{"formula": "amorphous In-Ga oxide (In:Ga = 1:2)", "case": "O atom (bonded to 2 In and 1 Ga; 3.79 Å from the defect) at interstitial H (charge +1; as a hydroxyl; nearest metals Ga at 2.3 Å, In at 2.5 Å, In at 2.5 Å, Ga at 2.7 Å and Ga at 2.9 Å)", "xc": "HSE06 on r2SCAN geometries", "remark": "such values missed their lab check; a learned potential made the glass", "¹⁷O quadrupole coupling constant (C_Q) [MHz]": 6.29}
{"formula": "Ni replacing Si at the (111) twin boundary in NiSi with the MnP structure", "case": "Γ = 1/1.14 nm⁻² (antisite atoms)", "xc": "GGA-PBEsol", "remark": "not checked against measurements; the antisite atom relaxes over 1 Å off that site", "E_seg at the most stable segregation site, relative to a substitutional site in bulk NiSi (negative if bound) [eV]": -1.10}
{"formula": "gas-phase reaction AsH2Br → AsH + HBr", "xc": "r2SCAN-D4//PBE0-D3(BJ)", "remark": "not checked against measurements", "ΔH_rxn at 298 K [kJ mol⁻¹]": 185.0}
{"formula": "HfOCl2 → HfOCl + Cl (gas phase)", "xc": "ωB97M-V//ωB97X-D3(BJ)", "remark": "not checked against measurements", "bond dissociation energy D_0 [eV]": 5.04}
{"formula": "Rh(OH)2⁺ + O dissociation pathway of isolated RhO(OH)2⁺", "xc": "ωB97M-V//ωB97X-D3(BJ)", "remark": "not checked against measurements; unsure, as CCSD(T) disagrees; a ground state's spin is unsure", "reaction energy for dissociation at 0 K [eV]": 2.49}
{"formula": "isolated neutral Xe–Pt atom pair", "case": "lowest electronic state found, relative to the separated-atom limit", "xc": "scalar-relativistic ωB97M-V", "remark": "not checked against measurements", "V(r = 0.4 Å) [eV]": 8904.7, "V(r = 0.45 Å) [eV]": 6215.3, "V(r = 0.5 Å) [eV]": 4495.9, "V(r = 0.6 Å) [eV]": 2515.2, "V(r = 0.7 Å) [eV]": 1456.7, "V(r = 0.8 Å) [eV]": 874.3}
{"formula": "MnP-type platinum silicide", "xc": "GGA-PBEsol", "remark": "the lattice has imaginary phonons at 295 K in one or more functionals", "unit-cell parameter a [angstrom]": 5.5794, "unit cell dimension b [angstrom]": 3.6084, "lattice parameter c [angstrom]": 5.9181, "experiment": "a = 5.577, b = 3.587, c = 5.916 Å (diffraction, on the paper's own axes)"}
{"formula": "gas-phase reaction InCpMe2 → InMe2 + Cp", "xc": "PBE0-D3(BJ)", "shortest In-C distance to the leaving ligand in the reactant [angstrom]": 2.388, "longest In-C contact to the leaving ligand before dissociation, in the reactant [angstrom]": 3.315, "total Wiberg-Mayer bond order to the leaving ligand": 0.90, "q_Bader(LG), reactant (LG = leaving group) [e]": -0.52, "D_e to unrelaxed fragments [kJ mol⁻¹]": 295}
{"formula": "gaseous Ti(OiPr)2", "case": "name: diisopropoxotitanium", "xc": "ωB97M-V//ωB97X-D3(BJ)", "cation energy change on optimisation from the neutral molecule's geometry [eV]": -0.25, "change in anion energy upon geometry optimization from the neutral structure [eV]": -0.05}
{"formula": "monoclinic ZrO2(-111), hydroxylated (4.5 bridging OH per nm²)", "case": "inhibitor layer of 3-hexyne (bound by hexyne + H* → C6H11*), A = 1.33 nm² per cell", "xc": "rev-vdW-DF2//r2SCAN+rVV10", "remark": "r2SCAN+rVV10 missed its lab check on layers' densities and losses; sensitive to the site; this layer may not form", "coverage at saturation, defined by site exhaustion or by further molecules gaining over 0.5 eV less than the first [molecules per nm²]": 3.0}
{"formula": "w-Al0.796Sc0.204N with a 180° domain wall on (21-30)", "case": "kinked IDB*, kink spacing 2½ cells, migrating by kink motion, single random configuration of 216 sites", "xc": "LDA on r2SCAN+rVV10 geometries", "remark": "not checked against measurements", "domain wall energy per unit area [mJ/m²]": 226}
{"formula": "interstitial H near the interface of amorphous Al2O3 on amorphous InGaZnO4", "case": "1.7 Å into the amorphous InGaZnO4 from interface 1, bonded to 1 O at charge +1, bonded to 2 In at charge -1", "xc": "HISS", "remark": "one site in one model; shallow levels aren't counted", "stable charge q between the valence and conduction band edges of a-InGaZnO4 [e]": 1}
{"formula": "isolated neutral B–Xe atom pair", "case": "lowest electronic state identified", "xc": "scalar-relativistic r2SCAN", "energy of the next electron configuration found above the lowest at 0.15 Å separation [eV]": 0.58, "energy of the next electron configuration found above the lowest at 0.35 Å separation [eV]": 0.53, "energy of the next electron configuration found above the lowest at 0.7 Å separation [eV]": 0.39, "energy of the next electron configuration found above the lowest at 0.8 Å separation [eV]": 0.84, "energy of the next electron configuration found above the lowest at 1.1 Å separation [eV]": 0.62, "energy of the next electron configuration found above the lowest at 1.2 Å separation [eV]": 0.46}
{"formula": "fragmentation pathway [CFBr2I]⁺ → CBr2I + [F]⁺ (gas phase)", "xc": "ωB97M-V//ωB97X-D3(BJ)", "remark": "not checked against measurements", "reaction energy for dissociation at 0 K [eV]": 12.17}
{"formula": "gas-phase dissociation MoCp2(OMe) → MoCp(OMe) + Cp", "xc": "PBE0-D3(BJ)//ωB97X-D3(BJ)", "remark": "not checked against measurements", "bond dissociation energy D_0 [eV]": 3.11}
{"formula": "oxygen vacancy near the a-HfO2/a-InGaZnO4 interface", "case": "site in the amorphous InGaZnO4 film, 1.4 Å off interface 1, bonds to 1 gallium and 2 zinc", "xc": "HISS", "remark": "one site in one model; one charge is only metastable; the glass itself may hold the carrier; includes a wider rearrangement of the stack; the carrier is trapped on other atoms nearby; not converged with the cell's size; a lower structure may be missing; the same calculation in HSE06 missed its lab check", "thermodynamic charge-state transition energy (+2/+1) measured from the valence band top of amorphous InGaZnO4 [eV]": 4.01, "thermodynamic charge-state transition energy (+2/0) measured from the valence band top of amorphous InGaZnO4 [eV]": 3.60}
{"formula": "ordered Ga0.125Al0.875N", "sg": "Cm, #8", "case": "hafnium on the aluminum site, ordered alloy, Wyckoff position 4b, coordinated by 4 N at an average distance of 1.89 Å", "xc": "DD-RSH-CAM", "remark": "a lower state may be missing; this method missed its lab check on levels", "ZPL for capture of a valence-band hole (initial charge state 0) [eV]": 5.34, "relaxation energy for hole capture in charge state 0 [eV]": 1.10, "average phonon energy for hole capture in charge state 0 [meV]": 74, "lower-bound estimate of the Huang–Rhys parameter S for hole trapping in charge state 0": 14.9, "classical nonradiative hole-trapping barrier (defect charge 0 before capture) [eV]": 4.08, "vertical emission energy for radiative hole capture by the 0 state [eV]": 4.24}
{"formula": "gas-phase reaction TiCp(OEt)3 → TiCp(OEt)2 + OEt", "xc": "PBE0-D3(BJ)", "d(Ti-O) to the leaving ligand in the reactant [angstrom]": 1.808, "total Wiberg-Mayer bond order to the leaving ligand": 0.97, "inverse compliance constant of the breaking bond [N/m]": 315, "q_Bader(LG), reactant (LG = leaving group) [e]": -0.58, "D_e to unrelaxed fragments [kJ mol⁻¹]": 399}
{"formula": "Si3H8* dissociation into SiH3SiHSiH3* and H* on the Si-terminated (112) surface of tetragonal MoSi2 with 12.1 preadsorbed O atoms per nm²", "case": "in-plane cell area 1.24 nm²", "xc": "RPBE//rev-vdW-DF2", "remark": "the surface itself rearranges; the layer has a lower arrangement that the search missed; may include a further rebuilding of the surface; the reactant is unbound in this method, so this means little", "activation energy from the adsorbed reactant [eV]": 1.16}
{"formula": "H/Si(100)-(2×1) (1 ML, one H per dimer atom)", "case": "F atom (in F2Si; bonded to Si; one of 2 alike) of reacted SiF2 (inserted into a surface Si-Si bond), surface coverage 0.85 nm⁻²", "xc": "r2SCAN+rVV10", "remark": "other products may be lower", "F-Si bond distance [angstrom]": 1.60, "vertical position with respect to the top non-H surface atom prior to adsorption [angstrom]": 2.4}
{"formula": "F at the Σ5 (310)[001] symmetric tilt grain boundary in bcc W", "case": "segregant areal density 1.26 nm^-2", "xc": "RPBE", "remark": "the same calculation in r2SCAN missed its lab check", "segregation energy at the most stable site, relative to the most stable site in bulk W (negative = bound) [eV]": -2.57}
{"formula": "molybdenum disulfide (MoS2)", "case": "lattice S atom given an initial recoil energy, 2H form, struck atom bound to 3 molybdenum atoms, supercell of 150 atoms at 0 K on the r2SCAN+rVV10 lattice, initial momentum approx. 3° off [000-1] and 128° off the direction toward a bonded neighbour, its line passing 0.2 Å from the Mo site 4.7 Å further on", "xc": "r2SCAN molecular dynamics", "highest kinetic energy reached by any atom except the primary knock-on atom after a recoil of 17.2 eV [eV]": 2.4, "highest kinetic energy reached by any atom except the primary knock-on atom after a recoil of 20.6 eV [eV]": 4.1, "highest kinetic energy reached by any atom except the primary knock-on atom after a recoil of 24.8 eV [eV]": 6.5}
{"formula": "gaseous Ir(C5Me5)(CO)", "case": "name: carbonyl(pentamethylcyclopentadienyl)iridium", "xc": "r2SCAN-D4//ωB97X-D3(BJ)", "remark": "not checked against measurements; a ground state's spin is unsure", "ionization energy without geometry relaxation [eV]": 6.34, "adiabatic IE [eV]": 6.21, "electron affinity at the fixed neutral geometry [eV]": 1.00, "adiabatic electron affinity (EA_a) [eV]": 1.33}
{"formula": "oxygen vacancy near the a-HfO2/a-InGa3Zn2O8 interface", "case": "2.0 Å deep in a-HfO2, measured from interface 1", "xc": "TASK", "remark": "one site in one model; shallow levels aren't counted; includes a wider rearrangement of the stack; a lower structure may be missing", "stable charge q between the valence and conduction band edges of a-InGa3Zn2O8 [e]": 2}
{"formula": "substitutional N at the O site in an amorphous SiO2 stack between TaN(001) electrodes with 4.0 extra O/nm²", "case": "2.3 Å from the outermost electrode layer at interface 1, site with 1 Si + 1 Ta nearest neighbours, areal density 8.0×10¹³ cm⁻²", "xc": "r²SCAN", "remark": "one site in one model; not checked against measurements", "formation energy at the metal gate Fermi level, chemical potentials from N2 and O2 molecules [eV]": 2.79}
{"formula": "interstitial B at the (011) TB in C54-type TiSi2", "case": "solute coverage of one atom per 1.13 nm², a < b < c setting", "xc": "GGA-PBEsol", "remark": "not checked against measurements", "interstitial segregation energy from bulk TiSi2 at the lowest-energy segregation site (negative if exothermic) [eV]": -0.11}
{"formula": "Pd-Al compound PdAl", "sg": "P2_13, #198", "case": "aluminum-on-palladium antisite defect", "xc": "r2SCAN + dilute-defect thermodynamics", "remark": "not checked against measurements", "effective formation energy at 300 °C in the stoichiometric crystal [eV]": 1.57, "apparent defect formation energy at 300 °C, 0.2 at.% excess Al [eV]": 0.00, "apparent defect formation energy at 300 °C, 0.2 at.% excess Pd [eV]": 3.14}
{"formula": "4H-silicon carbide", "case": "molybdenum on the carbon site, lattice site of multiplicity 2 and Wyckoff letter b, bonded to 4 Si, bond lengths averaging 1.88 Å", "xc": "r2SCAN with HSE06 band edges", "remark": "less sure for a partly filled d or f shell; an unsure finite-size correction; the host's gap may be too narrow", "(+2/+3) defect level above the top of the valence band [eV]": 0.59, "(+2/+3) defect level below the bottom of the conduction band [eV]": 2.55}
{"formula": "amorphous Al2O3 capacitor with Mo(110) electrodes and 6.2 excess O atoms per nm²", "case": "Mo atom (bonded to 2 O at 2.19 to 2.20 Å and 7 Mo at 2.54 to 3.10 Å; in the electrode's outer plane) in a stack", "xc": "r2SCAN ΔSCF", "remark": "atoms' shifts narrowly missed their lab check; one small model of the interface; the stack has a lower, rebuilt form", "Mo 3d5/2 binding energy relative to the Fermi level, calibrated to one measured line [eV]": 228.09, "Mo 3d core-level shift relative to the mean binding energy inside the electrode [eV]": 0.03}
{"formula": "amorphous oxide of In and Zn in the atomic ratio 1:1", "case": "O atom (neighbours Zn at 2.00 Å (which has 4 O), Zn at 2.04 Å (4 O), In at 2.11 Å (5 O), In at 2.29 Å (5 O)), defect-free, melt-quenched sample 4, broadened by 1 eV, energy scale aligned to the experimental peak of ZnO", "xc": "r2SCAN with half a core hole", "remark": "not checked against measurements; a learned potential made the glass", "O K-edge XAS peak cross-section (1st of 4 peaks) [Mb]": 1.00, "O K-edge XANES peak height (absolute cross section, 2nd of 4 peaks) [Mb]": 0.89, "O K-edge NEXAFS cross section at the 3rd of 4 maxima [Mb]": 0.74, "maximum cross-section of the 4th of 4 peaks in the O K-edge absorption spectrum [Mb]": 0.42}
{"formula": "O at the Σ5 (310)[001] symmetric tilt grain boundary in fcc Ir", "case": "one solute atom per 0.94 nm²", "xc": "r²SCAN", "remark": "only its sign was checked against measurements", "Rice-Wang change in work of separation per solute atom, solute left in its as-cleaved position (negative if embrittling) [eV]": -2.03, "change in ideal work of separation per area, solute remaining where cleavage leaves it [J m-2]": -0.35}
{"formula": "the gas-phase dissociative electron attachment e⁻ + WOCl4(PMe3) → WOCl4⁻ + PMe3", "xc": "ωB97M-V//ωB97X-D3(BJ)", "remark": "not checked against measurements; far from the other functionals", "thermochemical reaction threshold ΔE(0 K) [eV]": -2.79}